Calculated properties

PBEsol run on Mn8Ta3Ti [P3m1], substitutional Zr impurity at the Ta site (Zr_Ta) (next to 12 Mn, 3 Ta and 1 Ti), 1 in 9 finished: lattice parameter along the a axis = 4.740 angstrom, lattice constant c = 7.796 angstrom, average distance from the dopant site to its 16 nearest neighbors = 2.839 angstrom, relative change in volume per atom = 0.728 %
r2SCAN run on Hf2CSe [R3m] finished: calculated bandgap = 0.0 eV
PBEsol run on CoCr2Se4 [C2/m], (0 0 1) face, 10.9 Å film (remark: doubtful: the cells may differ in a second way, such as a distortion that only some of them made, so their differences needn't come from the stated change) finished: spin polarization near EF = 9.63 %, largest on-site spin moment = 2.203 μB
HSE06 run on Cd3Mg3O8Zn2 [Amm2], neutral Cd vacancy (V_Cd) (site 1 of 2), 32-atom cell finished: calculated largest eigenvalue gap in the neighborhood of the Fermi level = 1.583 eV, calculated E_gap (HOMO-LUMO) = 0.000 eV, largest on-site spin moment = 0.320 μB
HSE06 run on MgTe6Zn5 [P3m1], substitutional Au impurity at the Zn site (Au_Zn) (site 2 of 5), 1 in 15 finished: calculated E_gap (HOMO-LUMO) = 0.000 eV
HSE06+D3(BJ) run on S3Se7Sn3Zr2 [Cm], neutral F interstitial (F_i), 30-atom cell finished: calculated largest eigenvalue gap in the neighborhood of the Fermi level = 0.755 eV, calculated E_gap (HOMO-LUMO) = 0.000 eV
r2SCAN run on AuPt2Y3Zn3 [P31m], substitutional Mn impurity at the Pt site (Mn_Pt), 1 in 6 finished: D(E) averaged from about 0.4 eV below to about 0.4 eV above EF = 0.640 states/eV per atom, spin polarization near EF = -2.71 %, net spin magnetic moment per cell = 3.067 μB, largest on-site spin moment = 3.943 μB
r2SCAN run on Au5Sc, (010)-cut slab, about 8 Å thick, with Ni for the outermost Au finished: net magnetization = 0.2 Bohr magnetons per atom
EV93 run on Al7As2P4Sb [R3m], neutral As on the Al site (As_Al) (site 7 of 7), 56-atom cell finished: calculated largest eigenvalue gap in the neighborhood of the Fermi level = 0.329 eV, calculated E_gap (HOMO-LUMO) = 0.329 eV
r2SCAN run on Mo2NbSi8W [I4/mmm], neutral Si vacancy (V_Si) (next to 1 Mo, 2 Nb, 5 Si and 2 W), 24-atom cell, from the pure elements finished: defect formation energy = 3.0 eV
vdW-DF2 run on As2Ni7Ta [I4/mmm], neutral Ta vacancy (V_Ta), 50-atom cell, from the pure elements (remark: doubtful: it includes the strain energy of another functional's geometry) finished: defect formation energy = -0.1 eV
HSE06 run on Cu3PS4 [Pmn21], substitutional Sb impurity at the S site (Sb_S) (site 2 of 3), 12.5% Sb finished: calculated largest eigenvalue gap in the neighborhood of the Fermi level = 0.317 eV, calculated E_gap (HOMO-LUMO) = 0.000 eV
HSE06 run on B2 CoAl [Pm-3m] finished: D(E) averaged from about 0.4 eV below to about 0.4 eV above EF = 0.259 states/eV per atom
HSE06 run on BrCaHS [P63mc], substitutional Se impurity at the Br site (Se_Br), 1 in 18 (remark: doubtful: differences from other cells or methods may come from unequal k-meshes, smearings or other settings) finished: largest on-site spin moment = 0.716 μB
HISS run on CuNb6Ni [I4/mmm], (1 0 0) face, 9.3 Å film finished: calculated bandgap = 0.0 eV
r2SCAN run on Co2Ni3Pt [Amm2] finished: bulk modulus K = 225 GPa
TM run on ZrSnS3Se [Cm] finished: D(E) averaged from about 0.4 eV below to about 0.4 eV above EF = 0.153 states/eV per atom
HSE06 run on orthorhombic FeSi2 finished: calculated largest eigenvalue gap in the neighborhood of the Fermi level = 1.612 eV, calculated E_gap (HOMO-LUMO) = 1.612 eV [experimental value: band gap = 0.85 eV (orthorhombic β, 298 K, direct)]
PBE0-1/3 run on defect stannite ZnGa2Se4 [I-42m], neutral Ga vacancy, 35-atom cell (remark: doubtful) finished: calculated largest eigenvalue gap in the neighborhood of the Fermi level = 1.268 eV [experimental value: undoped ZnGa2Se4 (defective stannite, I-42m): band gap = 2.44 eV (single crystal, 0 K, temperature-dependent optical absorption)]
vdW-DF-C09 run on Hf2Ni2Zn3 [C2/m], (1 0 0) face, 8.2 Å film finished: D(E) averaged from about 0.2 eV below to about 0.2 eV above EF = 0.767 states/eV per atom
HSE06 run on Hf3Mn2Pd [P4/mmm], (1 1 0) face, 9.0 Å film (remark: doubtful: the cells may differ in a second way, such as a distortion that only some of them made, so their differences needn't come from the stated change) finished: largest on-site spin moment = 3.887 μB
r2SCAN run on Ba4ClFN4 [C2] finished: average distance from F to its 6 nearest neighbors = 3.149 angstrom, average distance from Cl to its 6 nearest neighbors = 3.208 angstrom
PBEsol run on Sc2CuAl [P4/mmm], neutral Cu vacancy, 32-atom cell, from the pure elements finished: defect formation energy = 1.1 eV
LDA run on monoclinic LaNbO4, substitutional Ru impurity at the Nb site (Ru_Nb), 1 in 4 (remark: doubtful: it includes the strain energy of another functional's geometry) finished: ΔE_sub = 7.7 eV